DFT results

formula & symmetry & case & method & result & observed \\
\hline
nitratine (NaNO3) & R-3c & at 2 GPa & HSE06@PBE & theoretical bandgap energy 5.25 eV & - \\
InBGaAl2As5 & R3m & - & GFN1-xTB (tight binding) & V/N 21.1 A^3/atom & - \\
wurtzite AlN & P63mc & - & MEAM (force field) & V/N 10.4 A^3/atom & volume 10.43 Å³/atom (diffraction) \\
zinc-blende GaSb & F-43m & +1.5% uniaxial strain along [110], other dimensions held & LDA & E_strain 1.963 meV/atom; σ (uniaxial, tension positive) 1.454 GPa & - \\